Cl3 Sc1 [R3̄] by PBE+D3 -> unit cell dimension a 6.351 Å, c-axis lattice parameter 17.708 Å [expt.: a = 6.38, c = 17.79 Å (hexagonal)]
LuMnO3 [P63cm] by BLYP -> incompressibility 151 GPa
Al2 Mg3 O12 Si3 [Ia3̄d] by PBE+D3 -> isotropic shear modulus 88.8 GPa, tensile modulus (isotropic) 226 GPa, orientation-averaged Poisson's ratio 0.273, C11 285 GPa, C12 106 GPa, C13 106 GPa [expt.: shear modulus 92 GPa (pyrope garnet), Poisson's ratio 0.28 (pyrope garnet), C11 296.2 GPa (garnet, Brillouin scattering), C12 111.1 GPa (single crystal, Brillouin spectroscopy)]
BaLa2In2S7 [Pbam] by r²SCAN+D4 -> unit cell dimension a 11.618 Å, unit-cell parameter b 12.443 Å, c-axis lattice parameter 4.079 Å
wurtzite CdS [P6₃mc] by vdW-DF-cx -> mean atomic volume 24.9 Å³ per atom [expt.: volume 25.12 Å³/atom (diffraction)]
I2 O6 Pd1 [Pbca] by r²SCAN+D3 -> formation energy from the elements -0.32 eV per atom
A15 V₃Ga by B3LYP -> Debye temperature θD 443 K [expt.: Debye temperature 302 K (calorimetric)]
HoCoO3 [Pnma] by r²SCAN+D4 -> unit cell dimension a 5.402 Å, unit-cell parameter b 7.305 Å, c-axis lattice parameter 5.079 Å [expt.: a = 5.416, b = 7.375, c = 5.144 Å (diffraction, on the paper's own axes)]
pyrite-type MnTe₂ by HSE06, corrected for spin-orbit coupling -> calculated bandgap 0.76 eV
BaNd2Ti3O10 [P21/m] by HSE06 (remark: it relaxed far from the starting structure; 4f levels left out) -> calculated bandgap 4.00 eV
As2 Cu1 O4 [P4₂/mbc] by revPBE (remark: it relaxed far from the starting structure; from a calculation that gave no moduli) -> C11 1.1 GPa, C12 0.3 GPa, C13 0.3 GPa, C33 89.6 GPa, C44 0.2 GPa, C66 1.0 GPa
cubic SrF₂ [Fm3̄m] by LDA (remark: without LO-TO splitting) -> highest Γ-point phonon frequency 300 cm^-1 [expt.: highest zone-centre phonon 383 cm⁻¹ (fluorite, 300 K)]
double perovskite La₂MgTiO₆ by revTPSS -> formation energy from the elements -3.34 eV per atom
antifluorite K2Se [Fm-3m] by HSE06+D3 -> unit cell dimension a 7.506 Å [expt.: a = 7.68 Å (fluorite, X-ray diffraction)]
tetragonal CsPb2Br5 [I4/mcm] by optB86b-vdW -> unit cell dimension a 8.473 Å, c-axis lattice parameter 14.909 Å [expt.: a = 8.493, c = 15.179 Å (layered tetragonal, single crystal, 300 K, single-crystal XRD)]
barite-type KClO₄ by HSEsol -> mean atomic volume 14.9 Å³ per atom [expt.: volume 14.80 Å³/atom (120 K, diffraction)]